| Crystal | Space group | Case | Method | Remark | Result | experimental value |
|---|---|---|---|---|---|---|
| hexagonal SrHf₃N₄ | P6₃/mmc | O_N (6-fold site), 1 of 24 replaced | r2SCAN | - | ΔE_sub -1.35 eV | - |
| orthorhombic Ca₂LaIr | Pnma | (100) surface plane, 7.5 Å thin film | mBEEF | doubtful: it includes the strain energy of another functional's geometry | surface energy σ 0.69 J m⁻² | - |
| monoclinic In₂PAs | Cm | neutral As_In (site 2 of 4), pure-element reservoirs, 32-atom supercell | BLYP | doubtful: it includes the strain energy of another functional's geometry | ΔEf 1.64 eV | - |
| tetragonal Ta₄NbW₁₁ | P-4m2 | Hf_W (site 2 of 7), 4.55% Hf-doped | r2SCAN | - | lattice parameter a 4.539 Å; lattice constant c 12.83 Å; mean distance between the dopant and its 8 nearest neighbours 2.818 Å; ΔV_atom/V_atom 0.729 % | - |
| trigonal MgCd₂Zn₃S₆ | P3m1 | As_S (site 3 of 6), 1 of 24 replaced | r2SCAN | doubtful | ΔE_sub 2.51 eV | - |
| Zr2AuAg | P4/mmm | neutral Zr vacancy, 32-atom cell, from the pure elements | MACE-MPA-0 (machine-learned potential) | - | ΔEf 1.75 eV | - |
| monoclinic TaW₃S₅Te₃ | Pm | neutral V_Te (site 1 of 3), pure-element reservoirs, 24-atom supercell | r2SCAN+rVV10 | - | ΔEf 2.50 eV | - |
| SrPb2F6 | Immm | (001) surface, 6.2 Å film | r2SCAN | - | calculated minimum direct energy gap 5.313 eV | - |
| monoclinic SnGeS₃ | P2₁/c | - | HSE06@PBE | - | calculated minimum direct energy gap 2.370 eV | band gap 2.23 eV |
| In3GaTeSe2S | P2/m | - | PET-MAD-S 1.6+D3(BJ) (machine-learned potential) | - | bulk modulus 30 GPa | - |
| monoclinic Sc₄OsCl₄ | C2/c | - | PBEsol | - | calculated energy band gap 0.59 eV | - |
| rhombohedral Sc₄Ru₂ZnGa | R-3m | - | r2SCAN | - | ΔEf -0.60 eV per atom | - |
| tetragonal YZrGe | P4/nmm | (100) surface plane, 12.4 Å thin film | HSE06 | - | work function 3.52 eV | - |
| tetragonal IrO₂ | P4₂/mnm | (101) surface plane, 10.3 Å thin film | r2SCAN | - | surface energy σ 2.00 J m⁻² | - |
| TiZnBi | I4/mmm | - | PET-OMat-S (machine-learned potential) | - | bulk modulus 61 GPa | - |
| Sn3SiGe4 | Amm2 | neutral Sn vacancy (next to 2 Ge, 1 Si and 1 Sn), 32-atom cell | HSE06 | doubtful: a label or description may not fit the structure that was computed | density of electronic states g(E) within roughly 0.4 eV on either side of the Fermi level 0.170 states/eV per atom | - |